As measured, S1 Se1 W1 (P3m1) has an optical gap of 1.84 eV (film, 1 layer, photoluminescence band centre). With PBE+D3(BJ), we obtain for S1 Se1 W1 [P3m1] (+2.4% (0001) biaxial strain, out-of-plane dimension fixed) a calculated band-gap energy of 0.39 eV.

In experiments on unstrained Cu (Fm-3m), the band gap is 0 eV (a metal, no gap). Calculations on fcc Cu (biaxially strained by +3% in the (110) plane) with WC yield a calculated band-gap energy of 0.00 eV.

Calculations on In3Ga2Al2As7 (indium gallium aluminum arsenide) [R3m] (biaxially strained by +1% in the (0001) plane) with LDA yield a calculated band-gap energy of 0.00 eV.

Calculations on CsVAs2Te7 [C2] with BLYP yield a calculated band-gap energy of 0.00 eV.

With HSE06@PBE, we obtain for HfZr3O8 [Amm2] (-2% biaxial strain in the (001) plane) a calculated band-gap energy of 6.34 eV.

As measured, unstrained Ag3Sb (phase not stated) has a band gap of 0 eV (metallic, no gap). With AM05, we obtain for Ag3Sb (silver antimonide) [P-6m2] (biaxially strained by -2% in the (0001) plane) a calculated band-gap energy of 0.00 eV.

With HSE06@PBE, we obtain for spinel Y2CdS4 [Fd-3m] (-0.5% biaxial strain in the (001) plane) a calculated band-gap energy of 2.13 eV.

With PBEsol, we obtain for Bi2 S3 Sb1 [P-3m1] a calculated band-gap energy of 0.00 eV.

Measurements on AgBiS2 (phase not stated) find an optical gap of 0.9 eV (reflectivity). Calculations on AgBiS2 (silver bismuth sulfide) [P4/mmm] with PBEsol yield a calculated band-gap energy of 0.00 eV.

As measured, Al0.5In0.5N (alloy, wurtzite, P63mc) has an optical gap of 2.56 eV (film, sputtered on sapphire, degenerate n-type 10^20-10^21 cm-3, Burstein-Moss shifted). With PBE, we obtain for InAlN2 [P3m1] (+3% uniaxial strain along [0001], other dimensions held) a calculated band-gap energy of 0.40 eV.

With r2SCAN, we obtain for Hg3 S2 Se1 [P3m1] a calculated band-gap energy of 0.00 eV.

Calculations on gamma′-TaCo3 (under 3 GPa pressure) with PBE yield a calculated band-gap energy of 0.00 eV.